Calculated properties

Compound & Symmetry & System & Functional & Remark & Result & lab value \\
\hline
CaIn3 intermetallic & Pm-3m & on the lattice of CaPb3 & MACE-MPA-0 (machine-learned potential) & - & Hill shear modulus 11.65 GPa; VRH Young's modulus 28.97 GPa; second-order elastic constant C11 30.87 GPa; second-order elastic constant C12 12.79 GPa; second-order elastic constant C44 13.80 GPa; ν_VRH 0.243 & - \\
AsPSb2Si2Zn2 & C2 & +3% biaxial strain in the (001) plane & GGA-PBEsol & - & E_strained − E_unstrained 15.28 meV atom⁻¹; mean in-plane normal stress in the tension-positive convention 3.419 GPa & - \\
Sr2InBi5 & Cmmm & +4.5% shear strain between [100] and [010] & GGA-PBEsol & - & mean density of states in a window of roughly ±0.2 eV centred on EF 0.655 states/eV per atom; shearing stress (τ) 1.220 GPa & - \\
NaFeAlH6 & P312 & +0.75% biaxial strain in the (0001) plane & HSE & - & calculated smallest direct gap 3.500 eV; E_strained − E_unstrained 0.502 meV atom⁻¹; mean in-plane normal stress in the tension-positive convention 1.321 GPa & - \\
cesium cadmium zinc fluoride (Cs2CdZnF6) & P4/mmm & P4/mmm order with 33% unlike pairs & MVS & - & calculated band gap 4.66 eV & - \\
Ba4Zr3S10 & I4/mmm & +3% uniaxial strain along [110], other dimensions held & GGA-PBEsol & - & E_strained − E_unstrained 7.783 meV atom⁻¹; uniaxial stress (tension positive) 3.155 GPa & - \\
molybdenum vanadium tin selenide (Mo2VSnSe8) & P3m1 & - & rev-vdW-DF2 & - & average volume per atom 21.8 Å³ per atom & - \\
arsenic dioxide & C2/c & - & GGA-PBEsol & - & lowest optical phonon frequency at Γ (imaginary shown as negative) 89.14 cm^-1; mean clamped-ion dielectric constant 5.760; mean long-wavelength refractive index 2.400 & - \\
lanthanum gold zinc silicide (LaAuZn2Si) & Imm2 & +2.4% uniaxial strain along [100] & PET-MAD-S 1.6 (machine-learned potential) & - & E_strained − E_unstrained 2.993 meV atom⁻¹; uniaxial stress (tension positive) 2.119 GPa & - \\
W2Cu5Pt7Au2 intermetallic & I-42m & - & GGA-PBEsol & - & calculated band gap 0.00 eV & - \\
NbRu3 intermetallic & I4/mmm & -3.6% uniaxial strain along [001] & GGA-PBEsol & - & mean density of states in a window of roughly ±0.2 eV centred on EF 1.078 states/eV per atom; ⟨vF⟩ 4.394 10⁵ m/s; E_strained − E_unstrained 15.35 meV atom⁻¹; uniaxial stress (tension positive) -9.132 GPa & - \\
vanadium iridium germanide (VIrGe) & P-42m & - & GGA-PBEsol & - & lowest optical phonon frequency at Γ (imaginary shown as negative) 98.77 cm^-1 & - \\
Pt8Cu intermetallic & I4/mmm & - & r²SCAN & - & a 8.289 Å; cell length c 3.907 Å; theoretical density 20.09 g/cm³; mean nearest-neighbour (NN) spacing 2.714 Å & - \\
LaSb & P63/mmc & - & SCAN+rVV10 & - & average volume per atom 42.5 Å³ per atom & LaSb (Fm-3m): volume 34.35 Å³/atom (diffraction) \\
NiCuAl4 & C2/m & - & HSE12s & - & mean density of states in a window of roughly ±0.2 eV centred on EF 0.318 states/eV per atom & - \\
dilithium selenide & Pn-3m & - & r²SCAN & - & effective mass of electrons 0.37 m0 & - \\
Co4PtAl5 & P4/mmm & +1.6% biaxial strain in the (001) plane, other dimensions held & optB88-vdW & - & mean density of states in a window of roughly ±0.2 eV centred on EF 0.432 states/eV per atom & - \\
CdSSnTe & P21/m & on the lattice of PbSnSTe & r²SCAN & - & calculated smallest direct gap 0.581 eV & - \\
barium arsenide (BaAs3) & P21/c & - & r²SCAN & - & theoretical density 5.146 g/cm³; mean nearest-neighbour (NN) spacing 2.679 Å; a 6.755 Å; lattice constant b 8.074 Å; cell length c 8.858 Å; β angle of the conventional unit cell 104.6 ° & - \\
Al5As2N3 & C2 & - & HSE & - & effective mass of electrons 0.29 m0 & - \\
Ni3Co4Pt3 intermetallic & P3m1 & - & HSE & doubtful: it includes the strain energy of another functional's geometry & enthalpy of formation -0.15 eV atom⁻¹ & - \\
Fe2CoPd9 intermetallic & P4/mmm & - & r2SCAN-L & - & mean density of states in a window of roughly ±0.4 eV centred on EF 0.902 states/eV per atom; spin polarization near the Fermi level -46.95 %; maximum local spin moment 3.280 μB & - \\
Pb3Se2Te2Zn & Pmm2 & - & GGA-PBEsol & - & enthalpy of formation -0.39 eV atom⁻¹ & - \\
calcium ferrite-type CaAl2O4 & Pnma & +1.5% biaxial strain in the (001) plane & r²SCAN & - & a 9.048 Å; lattice constant b 2.911 Å; cell length c 10.22 Å; theoretical density 3.898 g/cm³; mean nearest-neighbour (NN) spacing 1.980 Å; minimum distance from O to its nearest neighbors 1.879 Å & CaAl2O4 (Pnma): a = 8.92, b = 2.871, c = 10.316 Å (powder, X-ray diffraction, on the paper's own axes); unstrained CaAl2O4 (P21/c): density 2.98 g/cm³ \\
Mn3Co2PtNi2 & Fmm2 & -2.4% biaxial strain in the (001) plane & r²SCAN & doubtful: it relaxed to a cell whose proportions differ from the given one's by over 8% & calculated band gap 0.00 eV & - \\
CuFeS2 & P-4m2 & - & r²SCAN & doubtful & average volume per atom 16.3 Å³ per atom & volume 18.03 Å³/atom (diffraction) \\
nickel cobalt selenide (NiCoSe3) & Cmc21 & - & PET-OMat-S (machine-learned potential) & - & enthalpy of formation -0.24 eV atom⁻¹ & - \\
niobium boride (Nb3B4) & Immm & - & GGA-PBEsol & - & mean density of states in a window of roughly ±0.2 eV centred on EF 0.288 states/eV per atom & - \\
ordered Al0.2Sc0.8N & R-3m & - & r²SCAN & - & theoretical density 4.247 g/cm³; mean nearest-neighbour (NN) spacing 2.202 Å; a 3.132 Å; cell length c 38.23 Å; average distance from the Al site to its 6 nearest neighbors 2.128 Å & - \\
As8Te3 & R-3m & -3% biaxial strain in the (0001) plane & optB88-vdW & - & mean density of states in a window of roughly ±0.4 eV centred on EF 0.229 states/eV per atom & - \\
iron diindium tetrasulfide & I-4 & - & LDA & - & magnetization M 0.57 μB/atom & - \\
MgNiO2 & P4/mmm & - & TM & - & mean density of states in a window of roughly ±0.4 eV centred on EF 0.099 states/eV per atom; spin polarization near the Fermi level 7.13 %; maximum local spin moment 1.664 μB & - \\